Within r²SCAN+rVV10, Cd2AsBr (P2/m) is found to have an enthalpy of formation of -0.47 eV atom⁻¹.

monoclinic ZrTiS3 (C2/m) was studied in r2SCAN meta-GGA, where its enthalpy of formation equals -1.75 eV atom⁻¹.

GaSbHBr (P3m1) was studied in r²SCAN+rVV10, where its enthalpy of formation equals -0.27 eV atom⁻¹.

Within r²SCAN+rVV10, rhombohedral SrLa2Si2O8 (R-3m) is found to have an enthalpy of formation of -3.52 eV atom⁻¹.

tetragonal FeNiPd2 (P4/mmm) was studied in r2SCAN meta-GGA, where its enthalpy of formation equals -0.11 eV atom⁻¹.

Within r2SCAN meta-GGA, Co2NiInSn2 (Cmmm) is found to have an enthalpy of formation of -0.06 eV atom⁻¹.

Measurements on LiCaN (Pnma) find a formation enthalpy of -217 kJ/mol (powder, high-temperature oxide melt drop solution calorimetry). cubic LiCaN (P213) (non-spin-polarized) was studied in r2SCAN meta-GGA, where its enthalpy of formation equals -0.77 eV atom⁻¹.

As measured, GeSe (Pnma) has a formation enthalpy of -50.3 kJ/mol (298.15 K, fluorine combustion calorimetry). Within r²SCAN+rVV10, orthorhombic germanium selenide (Pnnm) is found to have an enthalpy of formation of -0.20 eV atom⁻¹.

Within r2SCAN meta-GGA, rhombohedral MoHS (R3m) is found to have an enthalpy of formation of -0.15 eV atom⁻¹.

tetragonal TaGeSb (P4/nmm) was studied in DFT (PBEsol), where its enthalpy of formation equals -0.27 eV atom⁻¹.

SnGeO4 (I41/a) was studied in r2SCAN meta-GGA, where its enthalpy of formation equals -1.72 eV atom⁻¹.

Within r2SCAN meta-GGA, monoclinic Mg2W3O8 (Cm) is found to have an enthalpy of formation of -2.35 eV atom⁻¹.

Within r²SCAN+rVV10, rhombohedral PbSn2GeTe4 (R3m) is found to have an enthalpy of formation of -0.26 eV atom⁻¹.

orthorhombic TiVC2 (Pmmn) was studied in r2SCAN meta-GGA, where its enthalpy of formation equals -0.76 eV atom⁻¹.

Within r2SCAN meta-GGA, cubic Nb6InSn (Pm-3) is found to have an enthalpy of formation of -0.14 eV atom⁻¹.

Within HSE06+D3, orthorhombic WTeSe (Pnma) (non-spin-polarized) is found to have an enthalpy of formation of -0.35 eV atom⁻¹.